DFT results

Task: estimate the GGA-PBE result for Ba2SrHf3O9 (space group P4/mmm) (remark: doubtful).
Answer: hole conductivity effective mass (directional harmonic mean) 1.312 m₀

Q: What does PET-OMat-S (machine-learned potential) give for ordered In0.5Al0.5N (space group P3m1)?
A: The E_f is -0.59 eV/atom.

Experiment gives Mg2Si (Fm-3m) a bulk modulus of 55 GPa.
Q: What does r²SCAN+SOC give for cubic magnesium silicide?
A: The K_0 is 59 GPa.

Q: What does PBE+D3(BJ) give for B1 cesium iodide (-3% biaxial strain in the (001) plane)?
A: The lowest optical phonon frequency at Γ (imaginary shown as negative) is 58.76 cm-1.

Q: What does PW91 give for a sheet of WMoTe4 (+4% biaxial strain in its plane)?
A: The E_strained − E_unstrained is 41.59 meV/atom and the average in-plane stress σ_2D (+ tensile, − compressive) is 3.810 N/m.

Task: estimate the GGA-PBE result for ordered Sn0.5GeSi1.5N4 (space group C2) (-0.8% biaxial strain in the (001) plane).
Answer: cell volume per atom 11.2 A^3/atom

Q: What does AM05 give for AgCu3O2 (space group R-3m)?
A: The lowest optical phonon frequency at Γ (imaginary shown as negative) is 84.18 cm-1.

Task: estimate the PET-OMat-S (machine-learned potential) result for TiTaRu2 (space group P2/m).
Answer: cell volume per atom 15.9 A^3/atom

Q: What does DFT-LDA give for HgMn3Te4 (space group P-3m1) (spins alternating (10-10) planes)?
A: The net spin moment is 0.00 μB per atom.

Q: What does SevenNet-l3i5 (machine-learned potential) give for ThCN (space group C2/m) (-2% biaxial strain in the (100) plane)?
A: The E_strained − E_unstrained is 6.140 meV/atom and the average in-plane normal stress (+ tensile, − compressive) is -2.868 GPa.

Q: What does GGA-PBEsol give for a sheet of VNbTe4 (remark: doubtful: it includes the strain energy of another functional's geometry)?
A: The E_f is -0.32 eV/atom.

Q: What does GGA-PBEsol give for Ge2CO6 (space group C2) (+1.6% biaxial strain in the (001) plane)?
A: The cell volume per atom is 11.3 A^3/atom.

Task: estimate the GGA-PBE result for LuSiGeNbO8 (space group I-4m2) (at 4 GPa) (remark: without LO-TO splitting).
Answer: highest phonon wavenumber at q = 0 (without LO–TO splitting) 1024 cm-1

Task: estimate the DFT-LDA result for alpha-tin monoxide (space group P4/nmm) (-0.8% biaxial strain in the (100) plane).
Answer: density of states within about 0.2 eV of the Fermi energy 0.034 states/eV per atom, E_strained − E_unstrained 0.344 meV/atom and average in-plane normal stress (+ tensile, − compressive) -0.367 GPa

Task: estimate the DFT-LDA result for MgC6 (space group P6/mmm).
Answer: density of states within about 0.2 eV of the Fermi energy 0.089 states/eV per atom

Q: What does GGA-PBE give for yttrium orthoaluminate (space group R-3c) (-3.6% uniaxial strain along [0001], other dimensions held)?
A: The E_strained − E_unstrained is 15.46 meV/atom and the applied uniaxial stress (σ > 0 for tension) is -13.70 GPa.